rhombohedral Sn2Zn2Mg2Ba (R-3m) by r2SCAN → mean atomic volume 25.0 A^3/atom
monoclinic TlAsI4 (C2/c) by r²SCAN+rVV10 → mean atomic volume 48.0 A^3/atom
tetragonal Sn4InMg4 (I4/m) by r2SCAN → mean atomic volume 24.2 A^3/atom
triclinic USrTl2Br8 (P-1) by r²SCAN+U → mean atomic volume 39.3 A^3/atom
TlNiCrCl6 (P312) by r²SCAN+U+rVV10 → mean atomic volume 25.8 A^3/atom
tetragonal Al4Zn3AgBa2 (P-4m2) by r2SCAN → mean atomic volume 22.8 A^3/atom
Mn2NiGe (F-43m) by r2SCAN → mean atomic volume 12.9 A^3/atom
orthorhombic Al2Cu3Th (Cmmm) by r2SCAN → mean atomic volume 16.4 A^3/atom
monoclinic V5NbC3 (C2/m) by r2SCAN → mean atomic volume 11.6 A^3/atom
Ba2CuSe2I2 (I4/mmm) by r²SCAN+rVV10 → mean atomic volume 31.8 A^3/atom
monoclinic Bi3TlLi2S6 (C2/m) by r2SCAN → mean atomic volume 24.3 A^3/atom
C10H10ClNO (P21) by r²SCAN+rVV10 → mean atomic volume 9.7 A^3/atom; vs experimental value: volume 10.04 Å³/atom (150 K, diffraction)
trigonal PuNa2Cs3Cl9 (P-3m1) by r²SCAN+U → mean atomic volume 32.2 A^3/atom
hexagonal C3H3Br2Cu2N3 (P63mc) by r²SCAN+rVV10 → mean atomic volume 13.9 A^3/atom; vs experimental value: volume 14.46 Å³/atom (150 K, diffraction)
tetragonal Ni9Hf2Sb (P4/mmm) by r2SCAN → mean atomic volume 12.6 A^3/atom
TlTm2CuS4 (Cmcm) by r2SCAN → mean atomic volume 22.2 A^3/atom
triclinic CoLa3Si3 (P-1) by r2SCAN → mean atomic volume 23.2 A^3/atom
Cs3CeU2Te6 (C2/m) by r²SCAN+rVV10 → mean atomic volume 41.7 A^3/atom
Zn2Sn3O8 (P63mc) by r2SCAN → mean atomic volume 12.1 A^3/atom
cubic TcLuBa2O6 (Fm-3m) by r2SCAN → mean atomic volume 14.3 A^3/atom
tetragonal GaPtIrMn (I-4m2) by r2SCAN → mean atomic volume 14.2 A^3/atom
triclinic C15H12BrFN2O4 (P1) by r²SCAN+rVV10 → mean atomic volume 10.1 A^3/atom; vs experimental value: volume 10.53 Å³/atom (100 K, diffraction)
trigonal YCa2 (P-3m1) by r2SCAN → mean atomic volume 39.3 A^3/atom
tetragonal HgLiKS2 (I-4m2) by r2SCAN → mean atomic volume 23.4 A^3/atom